compound; space group; system; theory; result; lab value
Ta3Ti3WIr5; Cmm2; at 2.5 GPa; r²SCAN; "cell parameter a 4.230 angstrom; lattice parameter b 12.73 angstrom; c lattice constant 6.850 angstrom; theoretical density 16.49 g cm⁻³; mean nearest-neighbor separation 2.649 angstrom; shortest Ta nearest-neighbour distance 2.735 angstrom"; -
C8H6S2; P21/c; -; HSE06+D3; "cell parameter a 8.541 angstrom; lattice parameter b 5.817 angstrom; c lattice constant 8.203 angstrom; theoretical density 1.440 g cm⁻³; mean nearest-neighbor separation 1.195 angstrom; conventional unit-cell parameter β 109.8 degrees"; a = 7.734, b = 5.729, c = 8.933 Å (single crystal, 133 K, single-crystal X-ray diffraction, on the paper's own axes)
corundum-type divanadium trioxide; -; +0.5% biaxial strain in the (11-20) plane; r²SCAN; "cell parameter a 4.991 angstrom; c lattice constant 14.11 angstrom; theoretical density 4.938 g cm⁻³; mean nearest-neighbor separation 1.968 angstrom; shortest V nearest-neighbour distance 1.967 angstrom; maximum first-shell bond length around vanadium 2.074 angstrom"; "unstrained V2O3 (R-3c): density 4.87 g/cm³ (293 K); unstrained V2O3 (corundum, R-3c): a = 4.952, c = 14.005 Å (298 K)"
Li2CdSiS2Se2; Cc; -1.5% biaxial strain in the (001) plane; r²SCAN; "cell parameter a 11.07 angstrom; lattice parameter b 7.819 angstrom; c lattice constant 8.018 angstrom; theoretical density 3.603 g cm⁻³; mean nearest-neighbor separation 2.285 angstrom; shortest Li nearest-neighbour distance 2.354 angstrom"; -
KCuGaF6; C2; -; r²SCAN; "cell parameter a 5.394 angstrom; lattice parameter b 8.851 angstrom; c lattice constant 5.671 angstrom; theoretical density 3.514 g cm⁻³; mean nearest-neighbor separation 1.987 angstrom; conventional unit-cell parameter β 92.05 degrees"; -
Hf3CrN4; R-3m; -; GGA-PBEsol; "cell parameter a 3.147 angstrom; c lattice constant 29.57 angstrom; theoretical density 12.64 g cm⁻³; mean nearest-neighbor separation 2.179 angstrom"; -
BaYLiSe3; P21/m; -; HSE; "cell parameter a 8.825 angstrom; lattice parameter b 4.224 angstrom; c lattice constant 9.221 angstrom; theoretical density 4.703 g cm⁻³; mean nearest-neighbor separation 2.760 angstrom; conventional unit-cell parameter β 105.1 degrees"; -
In3Ga3PSb5; Pm; -; r²SCAN; "cell parameter a 7.634 angstrom; lattice parameter b 4.409 angstrom; c lattice constant 10.81 angstrom; theoretical density 5.445 g cm⁻³; mean nearest-neighbor separation 2.627 angstrom; conventional unit-cell parameter β 90.08 degrees"; -